First-principles data

compound & space group & case & measured & functional & remark & maximum zone-center phonon frequency (no LO-TO splitting) [cm⁻¹] \\
\hline
MnFe3 & P2/m & - & - & PET-OMat-S (machine-learned potential) & without LO-TO splitting & 313 \\
HgSnSeTe & P4/mmm & - & - & PET-MAD-S 1.6 (machine-learned potential) & without LO-TO splitting & 113 \\
HfSSe & P2₁/m & +0.8% strain applied along the [001] axis & - & SevenNet-l3i5+D3(BJ) (machine-learned potential) & without LO-TO splitting & 314 \\
ZrS₂ & - & nanosheet & - & GFN1-xTB (tight binding) & without LO-TO splitting & 283 \\
MgCd₃S₂Te₂ & P3m1 & with the lattice vectors of MgZn₃S₂Te₂ & - & PET-OMAD-S (machine-learned potential) & without LO-TO splitting & 401 \\
Se & P3₁21 & -3% biaxial strain parallel to (0001) & unstrained Se (trigonal, P3121): highest zone-centre phonon 237 cm⁻¹ (A1 Raman) & PBEsol+D3(BJ) & without LO-TO splitting & 194 \\
HgCd₇S₆Te₂ & P3m1 & - & - & Stillinger-Weber (force field) & without LO-TO splitting & 368 \\
Sn₃Ge₂C & Imm2 & - & - & PET-OMat-S (machine-learned potential) & without LO-TO splitting & 581 \\
Al₃PAsSb & P3m1 & - & - & DFT (LDA) & without LO-TO splitting & 419 \\
B₂CS & P3m1 & - & - & DFT (LDA) & doubtful: it relaxed to a cell whose proportions differ from the given one's by over 8%; without LO-TO splitting & 1027 \\
IrCoAl₂ & Fm3̄m & - & - & DFT-r2SCAN & without LO-TO splitting & 362 \\
InAlAsSb & P3m1 & +1% strain applied along the [112̄0] axis & - & DFT-PBEsol & without LO-TO splitting & 292 \\
ScGa₃O₆ & R3 & - & - & DFT-PBE & without LO-TO splitting & 640 \\
Zr₄S₂Se₃Te₃ & P3m1 & - & - & rVV10 & without LO-TO splitting & 294 \\
LiH & P6₃/mmc & - & LiH (Fm-3m): highest zone-centre phonon 592.4 cm⁻¹ & MACE-MPA-0 (machine-learned potential) & without LO-TO splitting & 930 \\
Cu₃Zn₂O₅ & R3̄m & - & - & MACE-MPA-0 (machine-learned potential) & without LO-TO splitting & 425 \\